First-principles data

Cd2UO5 (cadmium uranium oxide) (space group C2/c) / HSE06 / calculated least direct gap: 3.91 eV
Rb4LiYO4 (space group I222) / HSE06 / calculated least direct gap: 4.31 eV
ScGaO3 (space group P63/mmc) / HSE06 / calculated least direct gap: 4.80 eV / density: 4.92 g/cm³ / energy above competing phases: 12 meV/atom
double perovskite NaBa2ReO6 / HSE06 / calculated least direct gap: 3.36 eV
calcium sulfate (space group I-42m) / r2SCAN / calculated least direct gap: 7.07 eV
lead fluoride sulfate (space group C2/c) / HSE06 / calculated least direct gap: 5.17 eV
La3ThPSe5 (space group Pmn21) / r2SCAN+rVV10 / calculated least direct gap: 0.59 eV
NaBaP (sodium barium phosphide) (space group P-62m) / HSEsol / calculated least direct gap: 1.46 eV / density: 3.84 g/cm³ / energy above competing phases: -75 meV/atom
RbAlSe2 (rubidium aluminum selenide) (space group I-4m2) / HSE06 / calculated least direct gap: 3.01 eV
TlAsTe2 (space group Fd-3m) / r2SCAN+rVV10 / calculated least direct gap: 0.25 eV
NaCaScF6 (sodium calcium scandium fluoride) (space group C2/c) / r2SCAN / calculated least direct gap: 6.44 eV
RbZn2(BO3)Br2 (space group R32) / HSE06 / calculated least direct gap: 5.32 eV / density: 3.36 g/cm³ / energy above competing phases: -24 meV/atom [observed: optical gap = 5.79 eV (UV absorption edge)]
CrV2O5 (chromium vanadium oxide) (space group Cmc21) / r2SCAN+U / calculated least direct gap: 0.73 eV
Pb2Th5O12 (space group I4/mmm) / PBEsol / calculated least direct gap: 2.80 eV
TlPb2BiO4 (space group P4/nmm) / HSE06 / calculated least direct gap: 2.74 eV
Ba2Ge (barium germanide) (space group Fm-3m) / HSE06 / calculated least direct gap: 0.33 eV
Lu3ZnGa3Si2O14 (space group P321) / HSE06 / calculated least direct gap: 4.83 eV / density: 6.71 g/cm³ / energy above competing phases: 120 meV/atom
sodium zinc antimonide (space group P4/nmm) / HSE06 / calculated least direct gap: 0.10 eV
Tl2AgBSe4 (space group P-1) / PBEsol / calculated least direct gap: 0.80 eV
orthorhombic lanthanum lutetium oxide, NM calculation / r2SCAN / calculated least direct gap: 4.65 eV [observed: LaLuO3 (perovskite, Pnma): optical gap = 5.6 eV]
Mn2VF6 (space group Pbcn) / r2SCAN / calculated least direct gap: 1.46 eV
LiSmB4O8 (space group P21212) / r2SCAN+rVV10 (remark: 4f levels left out) / calculated least direct gap: 6.44 eV
ErSF (space group P63mc) / PBE (remark: 4f levels left out) / calculated least direct gap: 3.19 eV
cesium auride (space group Fm-3m) / HSE06 / calculated least direct gap: 2.50 eV
ordered RaZr0.5Ti0.5O3 (space group R3m) / r2SCANh / calculated least direct gap: 3.72 eV / density: 8.06 g/cm³ / energy above competing phases: 9 meV/atom
CeY2ScO6 (space group P-1) / r2SCAN+U / calculated least direct gap: 1.52 eV
La2Ti3O9 (lanthanum titanium oxide) (space group Cmmm) / HSE06 / calculated least direct gap: 3.69 eV
RbNaHfF6 (rubidium sodium hafnium fluoride) (space group Cmcm) / r2SCAN / calculated least direct gap: 7.85 eV
Sr2VMoO6 (strontium vanadium molybdenum oxide) (space group I4/m) / r2SCAN+U / calculated least direct gap: 0.98 eV
CsKCa2F6 (space group R32) / r2SCAN0 / calculated least direct gap: 10.12 eV / density: 3.47 g/cm³
ordered PBr0.5Cl3.5 (space group P21) / r2SCAN+D4 / calculated least direct gap: 2.40 eV
CuVS2 (space group P63mc), no spin / r2SCAN / calculated least direct gap: 0.74 eV